DFT results

Calculations on AgGaHf4 in I422, no. 97 with revTPSS yield an E_form of -0.2 eV/atom.
Calculations on Sc3AlN4 in Pm-3m (+4.5% biaxial strain in the (001) plane, other dimensions held) with PBEsol yield a strain energy of 60.00 meV/atom and a mean in-plane stress (negative in compression) of 18.14 GPa.
Calculations on CF2Sc2 in P-3m1, no. 164 with r2SCAN yield a mean atomic volume of 13 Å³ per atom.
With HSE06+D3, we obtain for AgAsCO in P2_1/m, no. 11 a calculated band gap of 2.5 eV.
Calculations on In3Sb2 in P-3m1 with r2SCAN yield an E_form of 0.0 eV/atom.
With HSE06, we obtain for Bi2SbSc3 in P-3m1, no. 164 a calculated band gap of 0.0 eV.
As measured, unstrained InN (P63mc) has a volume of 15.39 Å³/atom (diffraction). With r2SCAN, we obtain for B1 indium(III) nitride (-3% uniaxial deformation along [110]) a mean atomic volume of 12 Å³ per atom.
Calculations on AsNY2 in P4/mmm, no. 123 (under an applied pressure of 2.5 GPa) with HSE06 yield a calculated band gap of 0.0 eV.
With r2SCAN, we obtain for ordered Sr0.25Ca0.75Ge in Cm, no. 8 (-2% uniaxial deformation along [100]) a calculated band gap of 0.0 eV.
Calculations on AsBa4BiPb2Sb2 in Pm, no. 6 (at the lattice parameters of Ba4Hg2BiAsSb2) with r2SCAN yield an average nearest-neighbour interatomic distance of 3.091 Å and a mean first-shell distance ⟨R⟩ for the Pb site of 3.232 Å.
Calculations on Al2Cd3GaIr6 in Cmmm, no. 65 with PBEsol yield a mean atomic volume of 15 Å³ per atom.
With r2SCAN+rVV10, we obtain for Se4Ta3Te4W in P3m1, no. 156 an E_form of -0.5 eV/atom.
With r2SCAN, we obtain for Al3Ni4W in I4/mmm, no. 139 an E_form of -0.4 eV/atom.
With HSE06, we obtain for La2Ga2Te3Se in Pm a maximum phonon frequency at Γ (simulation cell) of 197.2 cm⁻¹ and an energy of mixing ΔE_mix (reference states: LaGaSe2 and LaGaTe2, both in space group Pmc21) of 2.329 meV/atom.
Calculations on Br6Pb2Sn in R-3m, no. 166 (under an applied pressure of 1 GPa) with HSE06 yield a calculated smallest direct gap of 2.922 eV.
Calculations on NiTe in R-3m (-1% uniaxial strain along [1-100]) with r2SCAN yield an average DOS within approximately ±0.2 eV of the Fermi level of 0.653 states/eV per atom and a mean magnitude of the group velocity on the Fermi surface of 5.190 10⁵ m/s.